First-principles data

Crystal  Symmetry  Case  Functional  Remark  Calculated band gap [eV]  experimental value
NiCr2SnO6  R3  -  HSE06  -  4.21  -
sulfur  P3221, #154  uniaxially strained by +1.5% along [0001], zero transverse strain  GLLB-SC  -  3.50  unstrained S (Fddd): band gap 2.5 eV
Pt2SnZrSe8  P1, #1  -2% (001) biaxial strain  HSE06  -  0.96  -
HfTiSi  P4/nmm  -  HSEsol  -  0.00  -
B5N4Sb  Imm2, #44  cell parameters taken from B5N4As  HSE06  -  0.00  -
C10H5ClF2N2OS  P-1, #2  -  mTASK  -  3.46  -
C4H5N3O5  P-1, #2  -1.5% (001) biaxial strain  DSH  -  5.51  -
Hf2TeSe6  P-31m  -  BEEF-vdW  -  1.61  -
Ga4Al3P6As  R3m  -0.5% biaxial strain in the (10-10) plane  HSE06  -  2.02  -
HgCd6S3Te4  R3m, #160  -  PBEsol  -  0.00  -
2H-TaSe2  P63/mmc  -1% uniaxial strain along [11-20]  HISS+SOC  -  0.00  unstrained TaSe2 (2H, P63/mmc): band gap 0 eV (a metal, no gap)
TlBa2O3F  P4/nmm, #129  cell parameters taken from Ba2InO3F  PBE0  -  2.08  -
Ni5PdCo3Fe3  Pmm2, #25  -  AM05  -  0.00  -
CoMo5Ti2  Pmmm, #47  uniaxial strain ε = +2% along [100]  HSEsol  -  0.00  -
TaSn2Sc3Ca3O14  P321, #150  pressure: 12 GPa  SCAN+rVV10  -  3.66  -
In2Te2ClBr  Cm, #8  -  revM06  -  3.70  -
Pd3Ir4V  I4/mmm, #139  -  HSE06  -  0.00  -
GeSb4STe6  P-3m1, #164  -  HSE06  -  0.47  -
PdNb2O6  C2/m  -  r2SCAN  doubtful: a missing or small moment may come from starting with too little spin, or none  0.36  -
C10H8N2S  P-1, #2  pressure: 3 GPa  HISS  -  4.15  -
ordered Mg0.5Zn0.5S  P3m1, #156  -  HSE06  -  3.62  -
CaOF  C2/m, #12  -  LDA  -  3.69  -
Pb2CaO5  C2/c, #15  -  v2-sregTM  -  0.64  -
NbPt2Ge2  I4/mmm, #139  -  vdW-DF2  -  0.00  -
strontium orthoplumbate  I4/mmm, #139  -  DD-RSH-CAM  -  3.54  Sr2PbO4 (Pbam): optical gap 1.75 eV (roughly, at room temperature, by diffuse reflectance, on a powder)
ZnCd3SeTe3  P3m1, #156  -  HSE06  -  1.27  -
WO3  P-421m  -1.6% uniaxial strain along [001]  M06-SX  -  3.21  unstrained WO3 (γ, monoclinic I): band gap 2.6 eV (298 K)
zinc-blende BeS  F-43m  +1% biaxial strain in the (001) plane  HSE06  -  3.94  unstrained BeS (F-43m): band gap 5.5 eV
CoIrHfSc  F-43m, #216  -  PBEsol  -  0.00  -
cesium hexafluorobromate  R-3m, #166  -  PBE0  -  6.01  -
niobium monoxide  Pm-3m, #221  uniaxial strain ε = +0.75% along [111]  PBEsol  -  0.00  unstrained NbO (Pm-3m): band gap 0 eV (a metal, no gap)
VTi4Se8  C2/m, #12  -  HSE06  -  0.00  -